Compound, Space group, Case, Functional, Remark, Result, lab value
ZnHg3S2Se2, "Cm, #8", -, Stillinger-Weber (force field), -, wavenumber of the lowest-lying optical phonon at the Brillouin zone centre (negative if imaginary) 53.29 1/cm, -
Be2RbBO3F2, "R32, #155", lattice parameters set to CsBe2BO3F2 values, PBEsol, -, wavenumber of the lowest-lying optical phonon at the Brillouin zone centre (negative if imaginary) 59.97 1/cm; mean electronic dielectric constant ε∞ 2.169; directionally averaged long-wavelength refractive index 1.473; refractive index difference ne − no -0.079, unstrained Be2RbBO3F2 (R32): size of the birefringence = 0.078 (at 400 nm)
MgSrH4, "Cmc21, #36", under an applied pressure of 4 GPa, PBE, -, wavenumber of the lowest-lying optical phonon at the Brillouin zone centre (negative if imaginary) 87.05 1/cm; mean electronic dielectric constant ε∞ 4.316, -
AlInS3, "P63/mmc, #194", -, PBEsol, doubtful, wavenumber of the lowest-lying optical phonon at the Brillouin zone centre (negative if imaginary) -28.25 1/cm; mean electronic dielectric constant ε∞ 7.651; directionally averaged long-wavelength refractive index 2.766, -